Within HSE06 hybrid DFT, SrBi2Te4 (space group R-3m) is found to have a theoretical band gap of 1.12 eV.
Na3Cu3P2 (space group R-3m) was studied in HSE06 hybrid DFT, where its theoretical band gap equals 1.00 eV.
CsPb2F5 (space group I4/mmm) was studied in r2SCAN+rVV10, where its theoretical band gap equals 4.07 eV.
Within r2SCAN meta-GGA, AgAlTe2 (space group P-4m2) is found to have a theoretical band gap of 1.07 eV. Experimentally, AgAlTe2 (I-42d) has a band gap of 2.27 eV (300 K, room-temperature measurement quoted from Tell et al.).
Li3AgNb4O12 (space group R3) was studied in HSE06 hybrid DFT, where its theoretical band gap equals 4.00 eV.
Within r2SCAN+rVV10, BaAg4Te3 (space group P4/mmm) is found to have a theoretical band gap of 0.47 eV.
zinc-blende BN was studied in HSE06 hybrid DFT, where its theoretical band gap equals 5.81 eV. Measurements on it find a band gap of 6.2 eV (zinc blende, soft x-ray emission spectroscopy).
Within G0W0 with spin-orbit coupling, SrPbO2 (space group P21/m) is found to have a theoretical band gap of 3.55 eV.
Within r2SCAN meta-GGA, Li2Th(CN2)3 (space group R-3c) is found to have a theoretical band gap of 4.13 eV.
Within r2SCAN meta-GGA, MnP-type PdSi is found to have a theoretical band gap of 0.00 eV. As measured, it has a band gap of 0 eV (B31, a metal, no gap).
Within HSE06 hybrid DFT, 2H beta-GaSe is found to have a theoretical band gap of 1.66 eV. Measurements on GaSe (P63/mmc) find a band gap of 2.0 eV.
LiTaSiO5 (space group Cc) was studied in r2SCAN meta-GGA, where its theoretical band gap equals 4.41 eV.
Within HSE06 hybrid DFT, SnCl2 (space group P-3m1) is found to have a theoretical band gap of 2.84 eV. Experiment gives SnCl2 (Pnma) a band gap of 3.9 eV.
CdInCl3 (space group R3m) was studied in r2SCAN+rVV10, where its theoretical band gap equals 1.99 eV.
Within G0W0 with spin-orbit coupling, SrSiH6 (space group R-3) is found to have a theoretical band gap of 4.29 eV.
Sb4Te2Se (space group R-3m) was studied in HSE06 hybrid DFT, where its theoretical band gap equals 0.00 eV.
Within DD-r2SCANH with spin-orbit coupling, Ba2NI (space group R-3m) is found to have a theoretical band gap of 2.36 eV.
Within HSE06 hybrid DFT, RbSn2F5 (space group Imm2) is found to have a theoretical band gap of 4.45 eV.
Within HSE06 with spin-orbit coupling, PbLa2S4 (space group P2221) is found to have a theoretical band gap of 2.19 eV.
K3CuMo2O8 (space group C2/c) was studied in HSE06 hybrid DFT, where its theoretical band gap equals 3.47 eV.
SrPb(CN2)2 (space group R-3m) was studied in r2SCAN meta-GGA, where its theoretical band gap equals 2.16 eV.
Within DD-r2SCANH with spin-orbit coupling, CdInGaS4 (space group R3m) is found to have a theoretical band gap of 1.91 eV. When CdInGaS4 (phase not stated) is measured, the band gap is 2.58 eV (single crystal, 20 K, indirect, optical absorption edge).
Within r2SCAN meta-GGA, MgAs (space group Fm-3m) is found to have a theoretical band gap of 0.00 eV.
Within r2SCAN+rVV10, Ge3Br4Cl2 (space group P-1) is found to have a theoretical band gap of 2.66 eV.